Calculated properties

r2SCAN+rVV10 predicts that Na2CeGeSe4 (space group P2/m) has a dNN(Ce–Se) of 2.81 Å, a dNN(Ge–Se) of 2.81 Å and a dNN(Na–Se) of 3.00 Å.
r2SCAN meta-GGA gives orthorhombic Pd5Se (space group Cmmm, No. 65) a CIELAB lightness L* of 84, a colour parameter a* of -1, a yellowness (b*) of 6 and a CIE 1976 a,b chroma of 6.
r2SCAN meta-GGA gives face-centered cubic praseodymium an enthalpy of formation of 0.01 eV per atom.
r2SCAN meta-GGA predicts that trigonal RhLiKF6 (space group P312, No. 149) has an in-plane (ab) electron effective mass of 13 m0 and an electron effective mass along the c axis of 29 m0.
r2SCAN shifted to the HSE06 gap gives tetragonal Os2SrF11 (space group I4/mcm, No. 140) a real part of the refractive index at 589 nm with the electric field perpendicular to c of 1.41 and a refractive index along the c axis at 589 nm of 1.65.
As measured, Al3Na4Ge3O12Br (P-43n) has a volume of 16.35 Å³/atom (diffraction). r2SCAN meta-GGA gives Al3Na4Ge3O12Br sodalite a cell volume per atom of 16.3 Å^3/atom.
r2SCAN+rVV10 predicts that rhombohedral CdHgS2 (space group R-3m, No. 166) has an in-plane (ab) electron effective mass of 0.32 m0 and an electron effective mass along the c axis of 0.14 m0.
r2SCAN meta-GGA gives orthorhombic ZrSc2La (space group Pmmm, No. 47) an average Bader charge of La of 0.17 e, an average Bader charge of Sc of 0.59 e and an average Bader charge of Zr of -1.35 e.
r2SCAN meta-GGA gives orthorhombic GaZnCaSr (space group Amm2, No. 38) a dNN(Zn–Ga) of 2.67 Å, a dNN(Ca–Zn) of 3.09 Å and a dNN(Sr–Zn) of 3.30 Å.
r2SCAN meta-GGA gives monoclinic Au3PoO6 (space group C2/m, No. 12) a b-axis hole effective mass of 0.32 m0, an effective mass of holes in a direction inclined at 19° to [101] of 0.79 m0 and an effective mass of holes in a direction inclined at 21° to [10−1] of 4.9 m0.
r2SCAN meta-GGA predicts that Mo3N2 (space group R-3c) has a molybdenum 4d occupation number per atom of 4.8, a mean energy of the filled molybdenum 4d states measured from the Fermi level of -3.59 eV, a nitrogen 2p occupation number per atom of 4.0 and a mean energy of the filled nitrogen 2p states measured from the Fermi level of -6.94 eV.
r2SCAN meta-GGA predicts that monoclinic Ta2CaSr3O9 (space group P2_1/c, No. 14) has a tantalum 5d occupation number per atom of 2.4, a band center ε_5d − E_VBM of occupied Ta states of -3.12 eV, an oxygen 2p occupation number per atom of 5.1 and a band center ε_2p − E_VBM of occupied O states of -1.64 eV.
r2SCAN meta-GGA predicts that tetragonal Nb4HfSb4 (space group I4/m, No. 87) has an abs(CQ) for Nb of 34.6 MHz, a highest-frequency Nb NQR line of 5.68 MHz, a Vzz at the Sb nucleus of -14.1 ×10²¹ V/m², an asymmetry parameter of the electric field gradient at Sb of 0.07, an abs(CQ) for Sb of 186 MHz and a highest-frequency Sb NQR line of 55.6 MHz.
r2SCAN+U gives Sr2CeMnO6 (space group P21/c) an effective mass of holes at 3° to the ab-plane normal of 5.1 m0, a b-axis hole effective mass of 5.3 m0 and an effective hole mass along a direction 3° from the a axis of 5.8 m0.
r2SCAN meta-GGA predicts that Na2SiN2 (space group Pbcn) has a me* (DOS) of 0.39 m0, an effective conduction band density of states (300 K) of 6.1e+18 cm⁻³, a gap to the next-higher conduction band of 1.57 eV, an effective hole mass of 2.1 m0, a m*_DOS,h of 5.2 m0 and an effective density of states in the valence band at 300 K of 3e+20 cm⁻³.
r2SCAN meta-GGA predicts that orthorhombic NbTi6Sb (space group Amm2, No. 38) has a volume scaling exponent of the magnetic moment of 2.56 and a hydrostatic bulk modulus of 114 GPa.
r2SCAN meta-GGA predicts that PdSnF6 (space group P-31c) has a splitting between the top valence band and the next same-spin band of 0.00 eV.
r2SCAN+rVV10 gives trigonal Nb2CuS4 (space group P3m1, No. 156) a width of the hyperbolic frequency range of 0.29 eV and a mean imaginary part of the interband dielectric function from 800 to 2500 nm of 2.6.
r2SCAN meta-GGA gives tetragonal InNi9Ti2 (space group P4/mmm, No. 123) an interband imaginary permittivity ε″ at 0.5 eV of 37, an interband imaginary permittivity ε″ at 0.75 eV of 33, an interband imaginary permittivity ε″ at 1 eV of 48, an interband imaginary permittivity ε″ at 1.25 eV of 56, an interband imaginary permittivity ε″ at 1.5 eV of 63 and an interband imaginary permittivity ε″ at 2 eV of 35.
HSE06 hybrid DFT predicts that Tl3In3CrBr8 (space group C2/m) has a computed energy gap of 2.13 eV.
r2SCAN meta-GGA predicts that monoclinic PtO5P (space group C2/c, No. 15) has an interband imaginary permittivity ε″ at 3 eV of 5.9 and an interband imaginary permittivity ε″ at 5 eV of 3.5.
r2SCAN meta-GGA predicts that orthorhombic GaLa2NaS5 (space group Cmc2_1, No. 36) has a b-axis hole effective mass of 0.37 m0, a hole effective mass along the c axis of 1.7 m0 and an a-axis hole mass mh,a of 2.1 m0.
Measurements on SnS (orthorhombic, Pnma) find a hole mass of 0.2 m_e (single crystal, in the basal plane, infrared free-carrier reflection) and a hole mass of 0.95 m_e (density-of-states). r2SCAN+rVV10 predicts that orthorhombic tin monosulfide (SnS) (space group Cmcm, No. 63) has a b-axis hole effective mass of 0.89 m0, a hole effective mass along the c axis of 1.3 m0 and an a-axis hole mass mh,a of 4.3 m0.
r2SCAN+rVV10 gives triclinic PuCu2AgCl8 (space group P-1, No. 2) a hull distance of 62 meV atom⁻¹, an E_coh per atom of 3.43 eV per atom, a ρ of 4.32 g/cc and an E_form (SOC) of -1.298 eV per atom.